| formula | space group | theory | remark | volume per atom [Å³/atom] | experimental value |
|---|---|---|---|---|---|
| layered LiVO2 | R-3m | DFT-PBEsol | - | 8.4 | - |
| YB6 | #221 | vdW-DF-cx | - | 9.8 | - |
| monoclinic CePO4 | - | vdW-DF3-opt2 | - | 12.5 | volume = 12.37 Å³/atom (diffraction) |
| In2BP3O12 | #176 | DFT (r2SCAN) | - | 12.6 | volume = 12.42 Å³/atom (293 K, diffraction) |
| Hg2Pt | #123 | r2SCANh | - | 22.1 | volume = 21.33 Å³/atom (diffraction) |
| TbB4 | #127 | r2SCAN+rVV10 | - | 10.1 | volume = 10.25 Å³/atom (diffraction) |
| K4Si23 | Pm-3n | DFT-PBEsol | - | 20.0 | volume = 20.24 Å³/atom (diffraction) |
| Pb3Sc5 | #193 | rev-vdW-DF2 | - | 24.0 | volume = 23.90 Å³/atom (diffraction) |
| chalcopyrite-type ZnSiP2 | - | rev-vdW-DF2 | - | 19.1 | - |
| Rh3Nb | #221 | B3LYP | - | 14.9 | volume = 14.43 Å³/atom (diffraction) |
| AlCl3 | #12 | PBE0 | - | 26.0 | volume = 22.09 Å³/atom (diffraction) |
| phenacite-type Ge3N4 | - | DFT (LDA) | - | 12.1 | - |
| GaHfNi2 | #225 | r2SCAN+D3 | - | 13.5 | volume = 13.81 Å³/atom (diffraction) |
| Laves phase Bi2Cs | - | DFT-PBE | - | 39.9 | - |
| antifluorite Li2O | - | revPBE | - | 8.6 | volume = 8.23 Å³/atom (diffraction) |
| pyrite-type PtSb2 | #205 | rVV10 | - | 24.4 | volume = 22.28 Å³/atom (diffraction) |
| OsSe2 | #205 | OFR2 | - | 17.6 | volume = 17.52 Å³/atom (diffraction) |
| spinel Fe2ZnO4 | - | DFT-PBEsol | - | 9.4 | volume = 10.74 Å³/atom (diffraction) |
| Na2Be4B4O11 | #1 | BLYP | - | 10.1 | - |
| Ta2AlC MAX phase | P63/mmc | vdW-DF3-opt2 | - | 14.3 | - |
| InMnCu2 | #225 | rev-vdW-DF2 | - | 14.6 | volume = 15.02 Å³/atom (diffraction) |
| MgCs2Ge3Se8 | #19 | revPBE+D3 | - | 30.0 | volume = 30.95 Å³/atom (293 K, diffraction) |
| orthorhombic YF3 | #62 | r2SCAN0 | - | 11.8 | volume = 11.96 Å³/atom (diffraction) |
| spinel Fe2MnO4 | #227 | HSE06+D3 | D3 may have made this false | 10.8 | volume = 10.96 Å³/atom (diffraction) |
| beta-brass (ZnCu) | #221 | RPBE | - | 13.5 | volume = 12.77 Å³/atom (diffraction) |
| β-Ga2Se3 | - | rev-vdW-DF2 | - | 25.1 | volume = 24.56 Å³/atom (diffraction) |
| CuHgSe2O6 | #14 | vdW-DF-cx | - | 14.6 | volume = 14.51 Å³/atom (293 K, diffraction) |
| tetragonal Be12Ti | - | RPBE | - | 8.8 | - |
| pyrite-type MnTe2 | Pa-3 | PET-OMat (a learned potential that was trained on PBE), at its own relaxed structure and not DFT's | - | 21.4 | volume = 27.89 Å³/atom (diffraction) |
| CeB6 | #221 | BEEF-vdW | - | 10.1 | volume = 10.16 Å³/atom (338 K, diffraction) |
| La3CuO2S3 | Pnma | DFT-PBEsol | - | 18.6 | volume = 19.20 Å³/atom (diffraction) |
| hP12-WB2 | P63/mmc | optB86b-vdW | - | 9.2 | volume = 8.91 Å³/atom (diffraction) |